DFT results

[HSE06] rhombohedral Co3Al3Si in R-3m: average volume per atom = 12.3 Å³/atom
[r2SCAN] Lu5Se4S in I4/mmm, -1% biaxial strain in the (001) plane: average volume per atom = 21.4 Å³/atom
[r2SCAN] double perovskite Cs2KBiBr6: average volume per atom = 42.1 Å³/atom
[r2SCAN+rVV10] trigonal SiGe in P3m1: average volume per atom = 21.1 Å³/atom
[GAM] stannite-type Cu2CdGeTe4, -1% strain applied along the [001] axis: average volume per atom = 31.5 Å³/atom
[PET-OMat-S (machine-learned potential)] trigonal Co7Pd2 in P-31m: average volume per atom = 12.0 Å³/atom
[SevenNet-l3i5 (machine-learned potential)] hexagonal K6AsBi in P-6m2, -0.5% biaxial strain parallel to (10-10): average volume per atom = 42.6 Å³/atom
[r2SCAN] orthorhombic GeSiO4 in Fdd2, +1.5% strain applied along the [001] axis: average volume per atom = 15.0 Å³/atom
[EAM (force field)] monoclinic Co3Pt8 in C2/m: average volume per atom = 13.9 Å³/atom
[rev-vdW-DF2] monoclinic SnPtS2Te2 in P2/m, -2.4% biaxial strain parallel to (001): average volume per atom = 24.2 Å³/atom
[PET-OMAD-S (machine-learned potential)] hexagonal Ta2Nb2MoP5 in P-6m2, P-6m2 ordered phase, 0% dissimilar pairs: average volume per atom = 15.2 Å³/atom
[PBEsol] tetragonal Ta2Ir2Zn in P4/mbm: average volume per atom = 16.5 Å³/atom
[r2SCAN+D3(BJ)] hexagonal hafnium ditelluride (HfTe2) in P63mc, +1.6% biaxial strain parallel to (0001): average volume per atom = 32.0 Å³/atom
[r2SCAN] tetragonal Nb2Co2SiGe in P-4m2, +1.2% strain applied along the [001] axis: average volume per atom = 15.0 Å³/atom
[SCAN] alpha-cristobalite GeO2 in P41212: average volume per atom = 14.5 Å³/atom; vs expt.: GeO2 (P42/mnm): volume = 9.23 Å³/atom (diffraction)
[HISS] monoclinic Ba3HfZr2Sb6 in C2/m: average volume per atom = 32.3 Å³/atom
[revTPSS] niccolite (nickel arsenide), +3% biaxial strain parallel to (10-10): average volume per atom = 14.2 Å³/atom; vs expt.: unstrained NiAs (P63/mmc): volume = 14.07 Å³/atom (diffraction)
[MS2] cubic MoMnFeZn in F-43m (remark: doubtful): average volume per atom = 13.3 Å³/atom
[PBEsol] orthorhombic InAl7N2Sb6 in Pmm2: average volume per atom = 23.0 Å³/atom
[PBEsol] monoclinic In2AlGaTe4 in Cm: average volume per atom = 29.2 Å³/atom
[HSE06] trigonal AlSiO3 in P-31m, +1.5% biaxial strain parallel to (0001): average volume per atom = 11.0 Å³/atom
[PBEsol] zeta-Fe2N-type CV2, P = 2.5 GPa: average volume per atom = 10.5 Å³/atom; vs expt.: CV2 (Pbcn) at ambient pressure: volume = 10.99 Å³/atom (diffraction)
[r2SCAN] orthorhombic Ti2Cu3Ag3 in Pmm2, -1.2% biaxial strain parallel to (001): average volume per atom = 14.7 Å³/atom
[Stillinger-Weber (force field)] monoclinic Hg6Zn4Se2TeS7 in Pm: average volume per atom = 24.1 Å³/atom